| formula | symmetry | system | experimental value | theory | remark | result |
|---|---|---|---|---|---|---|
| Pb2ZrTiO6 (PZT 50/50) | I4/m | +1.6% biaxial strain in the (001) plane, other dimensions held | - | GGA-PBEsol | - | average nearest-neighbor distance ⟨d_NN⟩ 2.130 Å; shortest Zr–neighbor distance in the first coordination shell 2.093 Å; d_max from Zr to its first coordination shell 2.113 Å |
| Cl6 Pb1 Zn1 | R-3 | - | - | HSE06@PBE | - | calculated bandgap 1.64 eV |
| Cd4 S1 Se5 Zn2 | P3m1 | - | - | r²SCAN | - | volume 26.2 Å³ per atom |
| zinc-blende GaSb | F-43m | - | - | rSCAN | - | volume 28.7 Å³ per atom |
| Ca1 I1 N1 Na2 | P4/mmm | - | - | optB86b-vdW | doubtful: so small a gap may close between the k-points | calculated bandgap 0.03 eV |
| SrMg2N2 | P-3m1 | -3.6% biaxial strain in the (0001) plane | - | GGA-PBE | - | calculated direct gap E_g,dir 1.718 eV |
| C1 N2 Nb1 Ta2 | Pm | - | - | MACE-MPA-0 (machine-learned potential) | without LO-TO splitting | maximum zone-center phonon frequency (no LO-TO splitting) 566 cm^-1 |
| θ-aluminium oxide | - | +1% uniaxial strain along [010], other dimensions held | - | GGA-PBE | - | average nearest-neighbor distance ⟨d_NN⟩ 1.807 Å; shortest Al–neighbor distance in the first coordination shell 1.773 Å; d_max from Al to its first coordination shell 2.037 Å |
| ScTaP2 | P3m1 | - | - | PET-MAD-S 1.6 (machine-learned potential) | - | Voigt–Reuss–Hill shear modulus 75.02 GPa; Hill-averaged Young's modulus 188.6 GPa; maximum zone-centre phonon frequency ω_max of the modelled cell 437.2 cm^-1; total energy with respect to the P-6m2 configuration with 30% unlike-atom pairs 20.62 meV/atom |
| Ag1 Li1 S1 | F-43m | - | - | GGA-PBEsol | - | bulk modulus 62 GPa |
| Al1 H1 O2 | Pmmn | - | - | HSE06@PBE | - | calculated direct gap E_g,dir 6.855 eV |
| Hf1 S2 Se2 Ti1 | - | atomically thin sheet | - | GGA-PBEsol | - | conduction band minimum below the vacuum level 5.46 eV |
| ZnSiN2 (zinc silicon nitride) | P3m1 | +1% biaxial strain in the (11-20) plane | - | GGA-PBE | without LO-TO splitting | maximum zone-center phonon frequency (no LO-TO splitting) 972 cm^-1 |
| Li2 O6 Sn1 Te1 | R3 | - | - | GGA-PBEsol | - | electron band mass 0.47 m_0 |
| S7 Se1 V2 W2 | Pm | - | - | optB88-vdW | doubtful: it includes the strain energy of another functional's geometry | formation energy per atom -0.99 eV atom⁻¹ |
| Nb3 O8 W1 | C2/m | - | - | LDA | doubtful: it includes the strain energy of another functional's geometry | formation energy per atom -2.68 eV atom⁻¹ |
| C1 N1 Nb2 | Pmm2 | +2% biaxial strain in the (100) plane, other dimensions held | - | GGA-PBE | without LO-TO splitting | maximum zone-center phonon frequency (no LO-TO splitting) 562 cm^-1 |
| Ca5 Cr2 Hg1 | Ibam | - | - | GGA-PBE | - | lattice parameter a 7.908 Å; unit-cell parameter b 8.030 Å; c lattice constant 15.65 Å |
| SiO2 | P6222 | - | - | LDA | doubtful: it includes the strain energy of another functional's geometry | relative energy vs. the Pccn polymorph -2.57 meV/atom |
| spinel Sc2MnSe4 | - | - | saturation moment per atom = 0.6786 μB (single crystal, in a saturating field, 0.5 K, pulsed-field magnetization to 23 T) | r²SCAN | - | magnetic moment per atom 0.71 μ_B/atom |
| LuCu5 | F-43m | +2% biaxial strain in the (001) plane, other dimensions held | - | GGA-PBEsol | - | calculated bandgap 0.00 eV |
| Al1 Cu1 O6 Ti2 | R3 | - | - | MACE-MPA-0+D3(BJ) (machine-learned potential) | without LO-TO splitting | maximum zone-center phonon frequency (no LO-TO splitting) 695 cm^-1 |
| CuPt-ordered InGaSb2 | - | - | - | RPBE+D3 | - | volume 32.8 Å³ per atom |
| Ti2CdPb | Pmmm | - | - | GGA-PBEsol | - | formation energy per atom 0.00 eV atom⁻¹ |